Simulation summary

compound	space group	experiment	theory	remark	result
Ag8Al7MoF32	P-1	-	r2SCAN	the magnetic order is undecided	site magnetic moment (max.) 1.68 μ_B; net magnetization 0.06 T; FM stabilisation energy against the most favourable competing order 0.0 meV per magnetic atom
Ga15RuN16	Cm, No. 8	-	r2SCAN	-	site magnetic moment (max.) 0.49 μ_B; net magnetization 0.03 T; FM stabilisation energy against the most favourable competing order 270 meV per magnetic atom
Mn5Al8	I-43m, No. 217	-	r2SCAN	-	site magnetic moment (max.) 3.21 μ_B; net magnetization 0.00 T; magnitude of the spin polarization at the Fermi level 0.00 %; FM stabilisation energy against the most favourable competing order -56 meV per magnetic atom
LiVO2	Cm, No. 8	-	r²SCAN+rVV10	the magnetic order is undecided	site magnetic moment (max.) 0.71 μ_B; net magnetization 0.00 T
KPa2P3	P-3m1, No. 164	-	r2SCAN	the magnetic order is undecided	site magnetic moment (max.) 0.08 μ_B; net magnetization 0.02 T; magnitude of the spin polarization at the Fermi level 8 %; FM stabilisation energy against the most favourable competing order 1 meV per magnetic atom
CoRh2	P-62m, No. 189	-	r2SCAN	-	site magnetic moment (max.) 2.26 μ_B; net magnetization 1.10 T; magnitude of the spin polarization at the Fermi level 8 %; FM stabilisation energy against the most favourable competing order 30 meV per magnetic atom
Mn7Al2Bi6	C2/m, No. 12	-	r2SCAN	-	site magnetic moment (max.) 4.03 μ_B; net magnetization 0.91 T; magnitude of the spin polarization at the Fermi level 5 %; FM stabilisation energy against the most favourable competing order 19 meV per magnetic atom
lithium iron(III) oxide	P6_3mc, No. 186	LiFeO2 (tetragonal, I41/amd): ordered moment = 4.5 μB (for Fe, 77 K)	HSE06	-	site magnetic moment (max.) 4.02 μ_B; net magnetization 1.53 T
Ni3Se4S2	Pnnm, No. 58	-	r2SCAN	-	site magnetic moment (max.) 1.23 μ_B; net magnetization 0.00 T; FM stabilisation energy against the most favourable competing order -137 meV per magnetic atom
Mn2TaSe6	C2/m, No. 12	-	r²SCAN+rVV10	-	site magnetic moment (max.) 3.50 μ_B; net magnetization 0.40 T; magnitude of the spin polarization at the Fermi level 77 %; FM stabilisation energy against the most favourable competing order 19 meV per magnetic atom
Ni2Te	C2/m, No. 12	-	r2SCAN	the magnetic order is undecided	site magnetic moment (max.) 0.58 μ_B; net magnetization 0.08 T; magnitude of the spin polarization at the Fermi level 14 %; FM stabilisation energy against the most favourable competing order -1.7 meV per magnetic atom
Fe2NiRhSbAs7	P1, No. 1	-	r2SCAN	-	site magnetic moment (max.) 1.28 μ_B; net magnetization 0.00 T; magnitude of the spin polarization at the Fermi level 0.00 %; FM stabilisation energy against the most favourable competing order -35 meV per magnetic atom
Ti2Ir2Au2Al	Amm2, No. 38	-	r2SCAN	the magnetic order is undecided	site magnetic moment (max.) 0.67 μ_B; net magnetization 0.00 T; magnitude of the spin polarization at the Fermi level 0.00 %; FM stabilisation energy against the most favourable competing order 0.0 meV per magnetic atom
PbTi4Ge6MoF32	Pm	-	r²SCAN+U+rVV10	the magnetic order is undecided	site magnetic moment (max.) 2.23 μ_B; net magnetization 0.07 T; FM stabilisation energy against the most favourable competing order 0.0 meV per magnetic atom
ThCo3	Cmcm, No. 63	-	r2SCAN	-	site magnetic moment (max.) 1.81 μ_B; net magnetization 0.00 T; magnitude of the spin polarization at the Fermi level 0.00 %
VCoGe	Pnma, No. 62	-	r2SCAN	-	site magnetic moment (max.) 1.51 μ_B; net magnetization 0.00 T; magnitude of the spin polarization at the Fermi level 0.00 %; FM stabilisation energy against the most favourable competing order -36 meV per magnetic atom
NiMo2O7	P-3, No. 147	-	r²SCAN+U+rVV10	-	site magnetic moment (max.) 1.68 μ_B; net magnetization 0.00 T; FM stabilisation energy against the most favourable competing order -10 meV per magnetic atom
MoFeP	Pnma	-	r2SCAN	the magnetic order is undecided	site magnetic moment (max.) 0.44 μ_B; net magnetization 0.00 T; magnitude of the spin polarization at the Fermi level 0.00 %; FM stabilisation energy against the most favourable competing order -4 meV per magnetic atom
MnInCr4Se8	F-43m, No. 216	-	r2SCAN	-	site magnetic moment (max.) 4.28 μ_B; net magnetization 0.66 T; magnitude of the spin polarization at the Fermi level 90 %; FM stabilisation energy against the most favourable competing order 15 meV per magnetic atom
BIG (bismuth iron garnet)	-	Bi3Fe5O12 (garnet, Ia-3d): saturation magnetisation = 0.12 T (reactive ion beam sputtered film on Gd3ScGa5O12)	r²SCAN+rVV10	-	site magnetic moment (max.) 3.80 μ_B; net magnetization 0.24 T; FM stabilisation energy against the most favourable competing order -310 meV per magnetic atom
cubic barium manganite	-	BaMnO3 (P63/mmc): ordered moment = 1.31 μB (for Mn, 1.7 K, neutron powder diffraction)	HSE06	the magnetic order is undecided	site magnetic moment (max.) 2.60 μ_B; net magnetization 0.00 T
LuPuO4	Fddd, No. 70	-	r2SCAN	-	site magnetic moment (max.) 2.85 μ_B; net magnetization 0.48 T; FM stabilisation energy against the most favourable competing order 7 meV per magnetic atom
CsNi10Sn2Te4	P4/mmm, No. 123	-	r²SCAN+rVV10	the magnetic order is undecided	site magnetic moment (max.) 0.13 μ_B; net magnetization 0.03 T; magnitude of the spin polarization at the Fermi level 12 %; FM stabilisation energy against the most favourable competing order 0.0 meV per magnetic atom
YCo4Ga	Cmmm, No. 65	YCo4Ga (alloy, P6/mmm): saturation moment per atom = 0.7167 μB (4 K, magnetisation to 9 T); YCo4Ga (alloy, P6/mmm): ordered moment = 0.7 μB (for Co, 2 K, powder neutron diffraction)	r2SCAN	-	site magnetic moment (max.) 1.87 μ_B; net magnetization 0.00 T; magnitude of the spin polarization at the Fermi level 0.00 %; FM stabilisation energy against the most favourable competing order -23 meV per magnetic atom
AgCu3Ti4O12	Im-3, No. 204	-	r2SCAN	-	site magnetic moment (max.) 0.63 μ_B; magnitude of the spin polarization at the Fermi level 0.00 %
FeIr3	Pm-3m, No. 221	-	r2SCAN	-	site magnetic moment (max.) 3.21 μ_B; net magnetization 0.00 T; magnitude of the spin polarization at the Fermi level 0.00 %; FM stabilisation energy against the most favourable competing order -53 meV per magnetic atom
CoOsP	Pnma	-	r2SCAN	-	site magnetic moment (max.) 1.04 μ_B; net magnetization 0.52 T; magnitude of the spin polarization at the Fermi level 44 %; FM stabilisation energy against the most favourable competing order 65 meV per magnetic atom
PbCu6MnW8O32	P1, No. 1	-	r²SCAN+U	-	site magnetic moment (max.) 4.19 μ_B; net magnetization 0.00 T; FM stabilisation energy against the most favourable competing order -5.3 meV per magnetic atom
Cu2In2O5	Pna2_1, No. 33	-	HSE06	the magnetic order is undecided	site magnetic moment (max.) 0.72 μ_B; net magnetization 0.00 T; FM stabilisation energy against the most favourable competing order -1 meV per magnetic atom
InMoAs22Te12Se24	P1, No. 1	-	r²SCAN+rVV10	-	site magnetic moment (max.) 1.97 μ_B; net magnetization 0.00 T; FM stabilisation energy against the most favourable competing order -19 meV per magnetic atom
Ti2Co5Al3	R-3m, No. 166	-	r2SCAN	-	site magnetic moment (max.) 1.03 μ_B; net magnetization 0.00 T; magnitude of the spin polarization at the Fermi level 0.00 %; FM stabilisation energy against the most favourable competing order -25 meV per magnetic atom
NaLa2FeO6	P2_1/c, No. 14	-	r²SCAN+U	-	site magnetic moment (max.) 2.69 μ_B; net magnetization 0.00 T; FM stabilisation energy against the most favourable competing order -2 meV per magnetic atom